Q: What does r2SCAN+D3(BJ) give for VNO₂Cl₆ (No. 65)?
A: The calculated smallest direct gap is 0.801 eV.

Q: What does BEEF-vdW give for C₃H₆N₈ (No. 2) (under 2 GPa pressure)?
A: The calculated smallest direct gap is 4.088 eV.

Task: estimate the LAK result for HgTe (P3221).
Answer: calculated smallest direct gap 1.497 eV
Experiment gives HgTe (F-43m) a band gap of 0 eV (a semimetal, at an unstated temperature).

Q: What does DFT-HSE06 give for fluorite-type SnO₂ (No. 225)?
A: The calculated smallest direct gap is 3.097 eV.
In experiments on SnO2 (P42/mnm), the band gap is 3.6 eV (n-type).

Task: estimate the v2-sregTM result for MgCd₅S₃Te₃ (No. 156).
Answer: calculated smallest direct gap 0.382 eV

Task: estimate the GLLB-SC result for Cd₂Mg₄S₅Se (No. 156) (shear strain of +1.5% between the [112̄0] and [0001] directions).
Answer: calculated smallest direct gap 2.656 eV

Task: estimate the HSE06+D3(BJ) result for C₂₂H₁₈O₂ (No. 2) (under 3 GPa pressure).
Answer: calculated smallest direct gap 2.971 eV

Task: estimate the DFT-HSE06 result for InAl₅P₂Sb₄ (No. 8).
Answer: calculated smallest direct gap 0.990 eV

Q: What does DFT-PBEsol give for chalcopyrite LiAlTe₂?
A: The calculated smallest direct gap is 2.240 eV.

Task: estimate the DFT-r2SCAN result for La2YBiO4Te2 (Amm2) (-1% uniaxial strain along [010]).
Answer: calculated smallest direct gap 1.708 eV

Q: What does DFT-r2SCAN give for beta-CuCNS (No. 160) (+0.8% uniaxial deformation along [112̄0])?
A: The calculated smallest direct gap is 2.809 eV.
Experiment gives CuCNS (rhombohedral beta-CuCNS, R3m) a smallest direct gap of 3.84 eV (film, UV-vis absorption).

Task: estimate the HSE06+D3(BJ) result for Bi₂Sb₂Se₃Te₃ (No. 10).
Answer: calculated smallest direct gap 0.277 eV

Q: What does DFT (LDA) give for BaMgF4 (Cmcm) (+3% uniaxial strain along [010], other dimensions held)?
A: The calculated smallest direct gap is 6.630 eV.
In experiments on unstrained BaMgF4 (Cmc21), the optical gap is 9.5 eV (absorption onset from transmission and excitation spectra).

Task: estimate the DFT-PBEsol result for WTeO6 (Cmmm) (+0.8% biaxial strain in the (100) plane).
Answer: calculated smallest direct gap 1.025 eV

Q: What does AK13 give for Hf₂TiS₄Se₂ (No. 156)?
A: The calculated smallest direct gap is 0.341 eV.

Q: What does evGW0@PBEsol give for Rb2AgBr7 (I4/mmm)?
A: The calculated smallest direct gap is 1.885 eV.

Task: estimate the DFT-HSE06 result for CdHg₃MgSe₅ (No. 44).
Answer: calculated smallest direct gap 0.773 eV

Q: What does MS-B86bl give for 6H-SiC (P63mc) (started as P63mc (form 1))?
A: The calculated smallest direct gap is 3.315 eV.
Experimentally, SiC (3C, F-43m) has a smallest direct gap of 6.0 eV (298 K).

Q: What does DFT-r2SCAN give for Cs₂HfBr₅I (No. 107)?
A: The calculated smallest direct gap is 3.160 eV.

Q: What does DFT-HSE06 give for M-type LuTaO4 (C2/c) (+2% biaxial strain in the (100) plane, other dimensions held)?
A: The calculated smallest direct gap is 5.911 eV, the hole mass (harmonic mean over directions) is 1.670 m_e, the energy relative to the unstrained cell is 11.08 meV/atom and the mean in-plane stress, positive in tension is 7.189 GPa.

Task: estimate the LAK result for ZrGeO₄ (No. 166) (at the lattice parameters of ZrHfO₄).
Answer: calculated smallest direct gap 2.087 eV

Q: What does sX-LDA give for BeMg₂SSe₂ (No. 44)?
A: The calculated smallest direct gap is 3.267 eV.

Q: What does ωB97X give for Mg2CdZnS4 (Cm) (at 1.5 GPa)?
A: The calculated smallest direct gap is 7.984 eV.

Q: What does HSE06@PBE give for KO₃Br (No. 11)?
A: The calculated smallest direct gap is 5.742 eV.

Task: estimate the PBE0 result for BaAgN (No. 15) (+1.2% uniaxial deformation along [010]).
Answer: calculated smallest direct gap 1.855 eV

Task: estimate the GW (G₀W₀@r2SCAN) result for Sr2ScAuO6 (Fm-3m).
Answer: calculated smallest direct gap 3.560 eV

Task: estimate the DFT-HSE06 result for BaAg₂SnSe₄ (No. 121).
Answer: calculated smallest direct gap 1.641 eV

Task: estimate the PBEsol+D3(BJ) result for Ba₂STe (No. 129).
Answer: calculated smallest direct gap 1.602 eV

Task: estimate the DFT (LDA) result for Ag₃P₁₁ (No. 8) (under 4.5 GPa pressure).
Answer: calculated smallest direct gap 1.113 eV

Q: What does DFT (LDA) give for PbMg₂S₃ (No. 156)?
A: The calculated smallest direct gap is 1.494 eV.

Q: What does rev-vdW-DF2 give for alpha-MoO₃ ((100) biaxial strain, ε = +1.6%)?
A: The calculated smallest direct gap is 2.796 eV.
Experiment gives MoO3 (orthorhombic alpha-MoO3, Pnma) a smallest direct gap of 3.2 eV (nanostructure, diffuse reflectance spectroscopy).

Task: estimate the rVV10 result for CTe₂ (No. 60).
Answer: calculated smallest direct gap 0.669 eV